BaGeO (R-3m) by LDA => density of states within about 0.2 eV of the Fermi level 0.366 states/eV per atom
magnesium metasilicate (MgSiO3) (R32) by BLYP => hole mass (harmonic mean over directions) 2.977 m_e
BaCuScSe3 (Cmcm) by PBEsol => mean electron effective mass 0.67 electron masses
Au2BaTe2 (P-3m1) by optPBE-vdW => formation energy -0.73 eV per atom
Ti4Zr4BiSb3 (Amm2) by PBEsol+DMFT => calculated band gap 0.00 eV
Co2CuNb3 (P-3m1) by r2SCAN (remark: without LO-TO splitting) => highest zone-center phonon frequency 256 cm⁻¹
antiperovskite Mn3PtN (Pm-3m) by r2SCAN (remark: not the ground state) => lowest optical phonon at the zone centre (negative if imaginary) 133.7 cm⁻¹
tetragonal Fe2B (I4/mcm), at 16 GPa by PBEsol => volume 8.1 Å³ per atom [observed: Fe2B (I4/mcm) at ambient pressure: volume = 9.24 Å³/atom (diffraction)]